MnSc2S2Se2 [P1]; r2SCAN+rVV10; largest spin moment on one atom: 4.308 μB
monoclinic wolframite-type copper tungstate [No. 13]; OFR2 (remark: not the ground state); largest spin moment on one atom: 0.635 μB; vs observed: CuWO4 (triclinic cuproscheelite, P-1): ordered moment = 0.67 μB (for Cu)
BaFeSO6 [No. 149]; r²SCAN; largest spin moment on one atom: 1.706 μB
VTl2F4 [No. 139], +2.4% (001) biaxial strain, out-of-plane dimension fixed; r²SCAN; largest spin moment on one atom: 2.387 μB; energy relative to the unstrained cell: 7.648 meV/atom; mean in-plane stress, positive in tension: 2.872 GPa
vanadium ditelluride (VTe2) [No. 187], +2% (0001) biaxial strain, out-of-plane dimension fixed; r2SCAN+rVV10; largest spin moment on one atom: 1.340 μB; energy relative to the unstrained cell: 7.678 meV/atom; mean in-plane stress, positive in tension: 2.074 GPa
MnCr2Se4 [No. 2]; PBEsol+SOC; largest spin moment on one atom: 3.838 μB; largest orbital moment on one atom, in size: 0.020 μB
Rb2VMnF6 [No. 225]; r2SCAN+SOC; largest spin moment on one atom: 4.601 μB; largest orbital moment on one atom, in size: 0.027 μB
corundum vanadium sesquioxide, under biaxial strain of +2% in the (11-20) plane; HSE (remark: doubtful: it relaxed to a cell whose proportions differ from the given one's by over 8%); largest spin moment on one atom: 1.669 μB; energy relative to the unstrained cell: 8.699 meV/atom; mean in-plane stress, positive in tension: 6.805 GPa; vs observed: unstrained V2O3 (R-3c): ordered moment = 1.2 μB (for V)
NaDyS2 [No. 166]; r2SCAN+SOC; largest spin moment on one atom: 4.746 μB; largest orbital moment on one atom, in size: 0.709 μB
Nd2W2O9 [P-1]; GGA-PBEsol; largest spin moment on one atom: 2.941 μB
TiCrNiAl [F-43m], +1.2% uniaxial strain along [001]; LAK; largest spin moment on one atom: 3.737 μB
vanadium disulfide (VS2) [No. 166]; HSE06+D3(BJ); largest spin moment on one atom: 1.139 μB
RbNiAsF6 [No. 143]; r2SCAN+rVV10; largest spin moment on one atom: 1.729 μB
GdCuO2 [No. 194], under biaxial strain of -2% in the (0001) plane; LDA+U; largest spin moment on one atom: 6.852 μB
Rb4RuO4 [C2/m], +1.12% shear strain between [100] and [010]; SCAN+rVV10; largest spin moment on one atom: 1.328 μB
HgMn4S2Te3 [No. 160]; r²SCAN (remark: not the ground state); largest spin moment on one atom: 4.591 μB
Ti3Cu [No. 225]; HSE; largest spin moment on one atom: 1.725 μB; Poisson's ratio (Hill average): 0.290
V6WO12 [No. 148]; PBEsol+U; largest spin moment on one atom: 1.912 μB
PbRuTeO6 [P312], +1% biaxial strain in the (0001) plane; HSE; largest spin moment on one atom: 1.327 μB; energy relative to the unstrained cell: 2.666 meV/atom; mean in-plane stress, positive in tension: 2.968 GPa
chromium nitride (CrN) [No. 139]; HSE03; largest spin moment on one atom: 2.538 μB; vs observed: CrN (orthorhombic, Pnma): ordered moment = 2.4 μB (for Cr)
copper metavanadate (CuV2O6) [No. 2], uniaxial strain ε = +1% along [001]; WC; largest spin moment on one atom: 0.551 μB; vs observed: CuV2O6 (P-1): ordered moment = 0.72 μB (for Cu, assuming one of two possible magnetic structures, extrapolated to 0 K, by neutron diffraction, on a powder)
Hf3VP4 [No. 156]; GGA-PBEsol (remark: doubtful); largest spin moment on one atom: 0.134 μB
FeBiO4 [Cmmm]; HISS; largest spin moment on one atom: 4.283 μB
BaSrCrTaO6 [No. 216]; TM (remark: not the ground state); largest spin moment on one atom: 2.690 μB